Task: estimate the rVV10 result for monoclinic C7H8S [P2_1].
Answer: V/N 10 Å³/atom

Task: estimate the SevenNet-l3i5+D3(BJ) (machine-learned potential) result for InGaAl6As8 [Cm].
Answer: V/N 24 Å³/atom

Q: What does GGA-PBEsol give for La2Rh2PdSn3 [Amm2]?
A: The V/N is 23 Å³/atom.

Q: What does SevenNet-0 (machine-learned potential) give for AuCd-type PtNb?
A: The V/N is 17 Å³/atom.

Q: What does GGA-PBEsol give for monoclinic FeCuP2 [P2_1/m]?
A: The V/N is 12 Å³/atom.

Q: What does OFR2 give for tetragonal PtTeO [P4/mmm]?
A: The V/N is 17 Å³/atom.

Q: What does HSE give for cubic SnCr3 [Pm-3n]?
A: The V/N is 13 Å³/atom.

Q: What does optPBE-vdW give for Nb5CuAl4 [P4/mmm] (+0.8% biaxial strain in the (110) plane)?
A: The V/N is 17 Å³/atom.

Q: What does DFT-LDA give for β-oxygen [R-3m] (at 0.5 GPa) (remark: doubtful: the pseudopotential, basis or grid may have caused an error)?
A: The V/N is 14 Å³/atom.

Q: What does SevenNet-l3i5 (machine-learned potential) give for monoclinic MnHgSSe [Cm]?
A: The V/N is 26 Å³/atom.

Q: What does r²SCAN+rVV10 give for trigonal Pt2MoSe3Te3 [P3m1]?
A: The V/N is 24 Å³/atom.

Q: What does MACE-MPA-0 (machine-learned potential) give for TiCu2Al [Fm-3m]?
A: The V/N is 14 Å³/atom.
Experiment gives it a volume of 13.66 Å³/atom (diffraction).

Task: estimate the MACE-MPA-0 (machine-learned potential) result for triclinic Al5Ir2NiCo2 [P-1] (C2/m order).
Answer: V/N 13 Å³/atom

Task: estimate the CHGNet 0.3.0 (machine-learned potential) result for rhombohedral Ge3Sn4C3 [R3m] (at 2.5 GPa).
Answer: V/N 19 Å³/atom

Task: estimate the r²SCAN+D3(BJ)+SOC result for CI3F3Si [C2/m] (at 4.5 GPa).
Answer: V/N 22 Å³/atom

Task: estimate the PET-MAD-S 1.6 (machine-learned potential) result for trigonal Sn6Ge5Pb [P3m1].
Answer: V/N 31 Å³/atom

Q: What does GGA-PBEsol give for HfNbMo2N4 [P3m1]?
A: The V/N is 10 Å³/atom.

Q: What does PET-OMat-S (machine-learned potential) give for cubic zirconium monotelluride (ZrTe) [F-43m]?
A: The V/N is 34 Å³/atom.
When ZrTe (P-6m2) is measured, the volume is 23.63 Å³/atom (diffraction).

Task: estimate the HSE result for magnesium aluminum oxide spinel [Fd-3m] (-0.75% uniaxial strain along [111]).
Answer: V/N 9 Å³/atom
In the lab, unstrained MgAl2O4 (Fd-3m) shows a volume of 9.45 Å³/atom (diffraction).

Q: What does GGA-PBEsol give for orthorhombic germanium oxide (GeO2) [Pbca]?
A: The V/N is 10 Å³/atom.
Experiment gives GeO2 (P42/mnm) a volume of 9.21 Å³/atom (diffraction).

Q: What does PET-OMat-S (machine-learned potential) give for triclinic Ti9O17 [P-1]?
A: The V/N is 11 Å³/atom.
Experimentally, it has a volume of 10.45 Å³/atom (diffraction).

Q: What does r²SCAN+D3(BJ) give for orthorhombic Ti2F3Br3 [Amm2]?
A: The V/N is 23 Å³/atom.

Q: What does PET-OMat-S (machine-learned potential) give for rhombohedral Al2In3P3As2 [R3m] (at 4 GPa)?
A: The V/N is 24 Å³/atom.

Q: What does rev-vdW-DF2 give for tetragonal antimonyl bromide (SbOBr) [P4/nmm]?
A: The V/N is 20 Å³/atom.